First-principles data

cubic spinel In2CdO4, Sb substituting for In, sublattice concentration 1/8 by hybrid DFT (HSE06) → calculated widest band gap in the vicinity of the Fermi level 1.474 eV, calculated HOMO-LUMO energy gap ΔEHL 0.828 eV
Ni9PdCo3Fe3 (Pm, no. 6), Pt substituting for Co (next to 1 Co, 2 Fe, 7 Ni and 2 Pd), sublattice concentration 1/6 by DFT (r2SCAN) → substitution energy E_sub -0.27 eV
huanzalaite (WMgO4), Bi substituting for W, sublattice concentration 1/8 by DFT (r2SCAN) → total spin moment per cell 1 μ_B, maximum spin magnetic moment on a single atom 0.325 μ_B
AlGa4Zn3Ca2 (P-4m2, no. 115) by DFT (PBEsol) (remark: doubtful) → density of electronic states g(E) within roughly 0.4 eV on either side of the Fermi level 0.296 states/eV per atom
D022 Al3Ti, Mo substituting for Ti, sublattice concentration 1/9 by DFT (PBEsol) → density of electronic states g(E) within roughly 0.4 eV on either side of the Fermi level 0.405 states/eV per atom
Al3Zr2 (Fdd2, no. 43) by N12 (remark: doubtful: it includes the strain energy of another functional's geometry) → E_f -0.53 eV atom⁻¹; vs expt.: formation enthalpy = -0.6177 eV/atom (orthorhombic Al3Zr2 type (oF40), 298 K, solution calorimetry in liquid Al)
Y8Ge3TeSe4 (R-3m, no. 166) by DFT-LDA → density of electronic states g(E) within roughly 0.4 eV on either side of the Fermi level 0.266 states/eV per atom
Y2Ni4Ga3Si (P-4m2), neutral Ni-on-Ga antisite (4-fold site), 30-atom cell by DFT (r2SCAN) → density of electronic states g(E) within roughly 0.4 eV on either side of the Fermi level 0.634 states/eV per atom
SnSrBaGeN4 (I-4, no. 82) by SCAN (remark: doubtful: it includes the strain energy of another functional's geometry) → enthalpy of mixing ΔH_mix from the I-4 end members BaSrSn2N4 and BaSrGe2N4 17.21 meV atom⁻¹
Sn4NbTa (I422, no. 97) by PET-OMat-S (machine-learned potential) → elastic Debye temperature θD 265.9 K
fluorite-type Sn2Pt, Au substituting for Pt, sublattice concentration 1/8 by hybrid DFT (HSE06) → substitution energy E_sub 1.56 eV
Na2HgSe2 (I4/mmm), (100) surface, 10.6 Å film by TASK → electron affinity (EA) 2.63 eV
GaCr3Zn2Se8 (R-3m, no. 166), neutral Zn vacancy, supercell of 28 atoms by DFT (PBEsol) (remark: not the ground state; doubtful: the moment doesn't fit the electron count, so bands are partly filled on this k-mesh) → calculated HOMO-LUMO energy gap ΔEHL 0.000 eV
WTa7C4 (Pm, no. 6), neutral C interstitial, 24-atom simulation cell, with respect to the elemental phases by PET-OMat-S (machine-learned potential) → formation enthalpy -0.27 eV
MnP-type IrSi (Pnma), (110) surface, 7.0 Å film by hybrid DFT (HSE06) (remark: doubtful: the k-mesh, or the interpolation on it, may be too coarse) → work function Φ 4.90 eV; vs expt.: IrSi (Pnma): work function = 5.08 eV (photoemission in UHV)
ZnAg2Sc (Cmcm, no. 63), (001) slab, 4.6 Å thick film by PET-OMat-S (machine-learned potential) → surface energy γ 0.94 J m⁻²
Bi2SnIn2Ca (Pmc2_1, no. 26), (010) slab, 10.7 Å thick film by hybrid DFT (HSE06) → work function Φ 2.56 eV
CoIrLa6 (R-3, no. 148), (10-10) slab, 5.9 Å thick film by DFT (PBEsol) → work function Φ 2.65 eV
TmNi4Au (F-43m), neutral Au-on-Tm antisite, 24-atom cell by DFT (PBEsol) → density of electronic states g(E) within roughly 0.4 eV on either side of the Fermi level 2.000 states/eV per atom, spin polarisation near the Fermi level -51.12 %, maximum spin magnetic moment on a single atom 1.554 μ_B
FeCu2Pt2Pd4 (Imm2) by OFR2 → density of electronic states g(E) within roughly 0.4 eV on either side of the Fermi level 0.752 states/eV per atom, spin polarisation near the Fermi level -18.01 %, maximum spin magnetic moment on a single atom 3.300 μ_B
InScFr2Cl6 (Fm-3m, no. 225), (110) slab, 11.6 Å thick film by HSEsol → electron affinity (EA) 2.83 eV
Ni14PdCo (Amm2, no. 38), neutral Ni vacancy (site 5 of 7), 48-atom simulation cell, with respect to the elemental phases by DFT (r2SCAN) → formation enthalpy 1.31 eV
Zr2ScMgC (P4/mmm, no. 123), In substituting for Mg, sublattice concentration 1/8 by DFT-LDA (remark: doubtful: it includes the strain energy of another functional's geometry) → substitution energy E_sub -1.71 eV
MoW3Ta3 (R3m, no. 160), (11-20) slab, 11.3 Å thick film by DFT (r2SCAN) → average distance from each atom to its closest neighbor 2.715 angstrom, slab thickness d between the centres of the outermost atoms 9.148 angstrom, minimum nearest-neighbour distance 2.670 angstrom